DFT results

formula	space group	case	theory	remark	result	expt.
tetragonal MgAu2SnS4	#121	-	HSE06 hybrid DFT	-	CBM effective mass 0.11 m_0	-
tetragonal TiTa7	#123	ε_[001] = +1%, uniaxial	DFT (PBEsol)	-	electronic DOS in a window of about ±0.2 eV centered on the Fermi energy 1.546 states/eV per atom; energy difference ΔE with respect to the unstrained lattice 0.815 meV per atom; σ (uniaxial, tension positive) 1.267 GPa	-
tetragonal MgCd2S2Se	#107	-	DFT (PBEsol)	-	ΔH_f -0.79 eV atom⁻¹	-
chalcopyrite cadmium germanium phosphide	-	+2.4% equibiaxial strain in (110)	DFT-LDA	-	photon energy at which the absorption coefficient reaches 10 μm⁻¹ 1.563 eV; reflectance at 589 nm 43.29 %; n at 589 nm 3.906; absorption index k at 589 nm 1.866; n at 193 nm 1.229; absorption index k at 193 nm 2.441	unstrained CdGeP2 (chalcopyrite, I-42d): refractive index 3.15 (at 10600 nm)
trigonal PbZn5Te6	#156	-	optB88-vdW	-	calculated minimum direct band gap 1.007 eV	-
cubic Sr6Ga2O	#225	-	r²SCAN+rVV10	-	V/N 31.6 Å3/atom	-
monoclinic AsSeI	#12	-	MACE-MPA-0+D3(BJ) (machine-learned potential)	-	incompressibility 23 GPa	-
orthorhombic Ag3GeTe4	#31	-	r2SCAN meta-GGA	-	ΔH_f -0.08 eV atom⁻¹	-
HfPd3	Pm-3m	-	TM	-	V/N 15.6 Å3/atom	HfPd3 (P63/mmc): volume 15.57 Å³/atom (diffraction)
hexagonal KVSe2	#194	cell parameters taken from KNbSe2	r2SCAN meta-GGA	-	mean distance to the closest neighbouring atom 2.757 Å; mean bond length between the V site and its 6 nearest neighbours 2.580 Å	-
triclinic ZnCdGe2As4	#1	-	HSE06 hybrid DFT	-	calculated E_gap 0.69 eV	-
Ru3Ir3Co	Cm	spins 120° spiral	DFT (PBEsol)	-	net spin moment 0.00 μB/atom	-
tetragonal Fr2NiH4	#139	external pressure of 4.5 GPa	HSE06 hybrid DFT	doubtful	hole effective mass m_h* harmonically averaged over directions 6.813 m_0	-
4Hb-tantalum diselenide	#194	ε_[11-20] = -2.4%, uniaxial	SCAN	-	electronic DOS in a window of about ±0.4 eV centered on the Fermi energy 0.520 states/eV per atom	-
orthorhombic SiH3Cl (monochlorosilane)	#36	-	HSE12	-	CBM effective mass 0.70 m_0	-
monoclinic MoCo2NiSi5	#8	-	r2SCAN meta-GGA	-	lattice parameter along the a axis 12.73 Å; b lattice parameter 3.802 Å; lattice constant c 5.414 Å; crystallographic density D_x 5.779 g cm⁻³; mean distance to the closest neighbouring atom 2.314 Å; interaxial angle β in the conventional cell 115.2 °	-
monoclinic Cs2CoSeSF	#8	ε_[11-20] = -1%, uniaxial	r²SCAN+rVV10	doubtful	CBM effective mass 0.88 m_0	-
rhombohedral CoNiCl6	#166	-	r²SCAN+rVV10	doubtful: it includes the strain energy of another functional's geometry	ΔH_f -0.82 eV atom⁻¹	-
trigonal CaSn2S3	#164	-	HISS	-	calculated minimum direct band gap 1.058 eV; hole effective mass m_h* harmonically averaged over directions 0.217 m_0; modulus of rigidity (Hill average) 35.80 GPa; Hill-averaged Young's modulus 90.03 GPa; C11 105.1 GPa; C12 33.78 GPa	-
tetragonal MnFe6Co	#123	ε_[001] = -0.75%, uniaxial	DFT (PBEsol)	-	lattice parameter along the a axis 3.950 Å; lattice constant c 5.543 Å; crystallographic density D_x 8.621 g cm⁻³; mean distance to the closest neighbouring atom 2.410 Å; minimum first-shell distance around Co 2.418 Å; distance from cobalt to the furthest atom in its first coordination sphere 2.418 Å	-
MnCo5Tl6	Cmmm	-	r2SCAN meta-GGA	doubtful	V/N 17.7 Å3/atom	-
Co4Al3Si	P4/mmm	-	DFT-LDA	-	incompressibility 217 GPa	-
tetragonal MgPd5AlGa	#107	-	MS0	-	calculated E_gap 0.00 eV	-
trigonal InGaAs2	#156	-	HSE06 hybrid DFT	-	calculated E_gap 0.41 eV	Ga0.5In0.5As (alloy): band gap 0.8 eV (polycrystal, 100 K, direct, n = 5e16 to 2.5e18 cm-3, photoconductivity)
CdZnTe2	P3m1	-	DFT-LDA	-	ΔH_f -0.25 eV atom⁻¹	-
BaNiO2	Cmcm	+2.4% biaxial strain in the (100) plane	DFT-LDA	-	calculated minimum direct band gap 0.501 eV	-
orthorhombic PtRhNiAl3	#65	-	r2SCAN meta-GGA	-	V/N 13.1 Å3/atom	-
Ba2BiTaO6	C2/m	-1% uniaxial strain along [100]	DFT (PBEsol)	-	energy difference ΔE with respect to the unstrained lattice 0.885 meV per atom; σ (uniaxial, tension positive) -1.687 GPa	-
PtCuAl6	P4/mmm	-	r2SCAN meta-GGA	-	V/N 14.9 Å3/atom	-
D019 MoCo3	-	-	EAM (force field)	-	V/N 12.2 Å3/atom	volume 11.69 Å³/atom (diffraction)
beta-oxygen (O)	-	-1% equibiaxial strain in (0001)	HSEsol	doubtful	hole effective mass m_h* harmonically averaged over directions 4.776 m_0	-
tetragonal Zr4N2O5	#108	-	r²SCAN+D3(BJ)-ATM	-	ΔH_f -3.18 eV atom⁻¹	-